## PtPdSi in I-4m2, under +3% of biaxial strain in the (001) plane
DFT-PBEsol results
near-Fermi-level density of states (DOS, window half-width ≈ 0.4 eV): 0.359 states/eV per atom

## GaBP2 in No. 160, neutral antisite Ga on the B sublattice, 28 atoms per supercell, pure elements as reference
DFT-PBEsol results
defect formation enthalpy ΔHf: -0.77 eV

## Nb2CN in No. 166, (11-20) surface plane, thickness t = 7.9 Å
DFT-PBEsol results
remark: doubtful: it includes the strain energy of another functional's geometry
surface energy γ: 3.03 J m-2

## ZrTi2N3 in No. 139, neutral antisite Ti on the Zr sublattice, periodic cell with 30 atoms
DFT-PBEsol results
near-Fermi-level density of states (DOS, window half-width ≈ 0.4 eV): 0.413 states/eV per atom

## CoNi3Ge2Si2 in No. 6
DFT-PBEsol results
near-Fermi-level density of states (DOS, window half-width ≈ 0.4 eV): 0.357 states/eV per atom

## Y2C electride in R-3m, (11-20) surface, 3.6 Å film
DFT-r2SCAN results
near-Fermi-level density of states (DOS, window half-width ≈ 0.2 eV): 0.835 states/eV per atom

## ordered HgS0.5Se0.5 in No. 8, (010) surface plane, thickness t = 8.5 Å
DFT-PBE results
remark: doubtful: it includes the strain energy of another functional's geometry
surface energy γ: 0.16 J m-2

## tetradymite (Bi2Te2S), sheet, 1L nanosheet
r2SCAN+D3(BJ) results
theoretical minimum direct energy gap: 1.518 eV
expt.: bulk Bi2Te2S (R-3m): band gap = 0.22 eV (polycrystal, from the Seebeck coefficient against temperature)

## Cd6S5Se in No. 1
DFT-PBEsol results
harmonic mean of the directional hole effective masses: 0.291 m_0

## Zr2CN in R-3m, B substituting for C, 1 in 8
r2SCAN+SOC results
remark: doubtful: it includes the strain energy of another functional's geometry
substitution energy: 1.13 eV

## C54 RuAl2
DFT-r2SCAN results
unit-cell parameter a: 4.705 Å
lattice parameter b: 7.978 Å
cell parameter along the c axis: 8.783 Å
expt.: a = 8.011, b = 4.716, c = 8.788 Å (orthorhombic TiSi2 type, ceramic, powder XRD, on the paper's own axes)

## AlB5N6 in P-62m
PET-MAD-S 1.6 (machine-learned potential) results
remark: doubtful: it includes the strain energy of another functional's geometry
mixing energy relative to BN and AlN in the P-6m2 structure: 153.7 meV per atom